AgSnBi in F-43m by DFT-PBEsol → elastic stiffness c44 4.56 GPa, Poisson's ratio (Hill) 0.442, polycrystalline P-wave velocity 2.881 km s⁻¹, polycrystalline shear wave velocity 0.932 km s⁻¹, θD^el 105.9 K
S3 Se3 Ti1 Zr2 in P1 by rVV10 → bulk elastic modulus 37 GPa
alpha-SnS in Pnma, (010) in-plane biaxial strain of -2.4% by DFT-PBEsol (remark: doubtful: it relaxed to a cell whose proportions differ from the given one's by over 8%) → cell volume per atom 22.6 Å3/atom [measured: unstrained SnS (Pnma): volume 24.31 Å³/atom (diffraction)]
C3 Ge2 Zr1 in Imm2 by DFT-r2SCAN → CBM effective mass 0.35 m_0
H3 I1 Si1 in Pmn21, 4.5 GPa by r²SCAN+D3(BJ) → cell volume per atom 14.6 Å3/atom [measured: H3 I1 Si1 (P21/c) at ambient pressure: volume 19.59 Å³/atom (diffraction)]
BeO in Fm-3m by DFT-r2SCAN → ΔE relative to the ZB phase 494.3 meV/atom
Ru3 V2 Zr1 in P4/mmm by PET-MAD-S 1.6 (machine-learned potential) → enthalpy of formation -0.40 eV/atom
Pb1 S5 Sr4 in I4/mmm by SOGGA11 → CBM effective mass 0.23 m_0
K1 S1 Tl1 in P3m1 by DFT-PBEsol → θD^el 139.9 K
S3 Sn2 Tl2 in C2/m by mBEEF (remark: doubtful: it includes the strain energy of another functional's geometry) → enthalpy of formation -0.38 eV/atom
NaRhS2 in P-3m1 by PET-OMat-S (machine-learned potential) → bulk elastic modulus 68 GPa
LuAlSn in P-6m2 by DFT-HSE06 → enthalpy of formation -0.33 eV/atom